Computed values

- Sb (space group #64), spin-paired calculation: r2SCAN+rVV10 V/N 31.9 A^3/atom [experiment: Sb (R-3m): volume 30.21 Å³/atom (299 K, diffraction)]
- Ba-Zr-In-Pb compound Ba4Zr27InPb4 (space group #35): r2SCAN meta-GGA (remark: the magnetic order is undecided) maximum local moment m_max 0.05 μ_B, Js 0.02 T, Fermi-level spin polarization magnitude 4 %